First-principles data

- NaSbSe2 [R-3m]: HSE volume per atom 25.8 Å3/atom
- Ga6P2AsSb3 [#156]: r²SCAN+rVV10 volume per atom 24.6 Å3/atom
- CoPt3Al4 [#146], at p = 4.5 GPa: HSE volume per atom 13.6 Å3/atom
- L21 NbFe2Al: SevenNet-l3i5 (machine-learned potential) volume per atom 13.0 Å3/atom
- Ta3Nb3As3Sb2P [#5]: r²SCAN volume per atom 18.5 Å3/atom
- MgInAlTe4 [#82]: r²SCAN volume per atom 34.3 Å3/atom
- HfZrS4 [P2/m]: r²SCAN+D3(BJ) volume per atom 22.4 Å3/atom
- YCu2As2 [#164]: HSE volume per atom 18.8 Å3/atom
- Li2ZnPbO4 [#121]: HSE volume per atom 12.3 Å3/atom
- Sn2PtS3Se3 [P3m1]: SevenNet-l3i5+D3(BJ) (machine-learned potential) volume per atom 22.0 Å3/atom
- Be2Zn3Se5 [R3m]: MACE-MPA-0 (machine-learned potential) volume per atom 21.2 Å3/atom
- alpha-PbO, -1.5% biaxial strain parallel to (110): rVV10 volume per atom 20.2 Å3/atom [experiment: unstrained PbO (P4/nmm): volume = 19.63 Å³/atom (78 K, diffraction)]